{"compound": "monoclinic Cu2GeS3", "space_group": "Cc", "method": "DFT-HSE06", "theoretical band gap [eV]": 1.35, "experimental value": "band gap 1.59 eV (exciton photoluminescence)"}
{"compound": "lithium zinc indium selenide (LiZnInSe3)", "space_group": "P1", "method": "DFT-HSE06", "theoretical band gap [eV]": 2.28}
{"compound": "CaGe4O9", "space_group": "C2", "system": "biaxially strained by -0.5% in the (010) plane", "method": "DFT-HSE06", "theoretical band gap [eV]": 5.22}
{"compound": "lead cadmium telluride (PbCd2Te3)", "space_group": "Imm2", "method": "DFT-HSE06", "theoretical band gap [eV]": 1.83}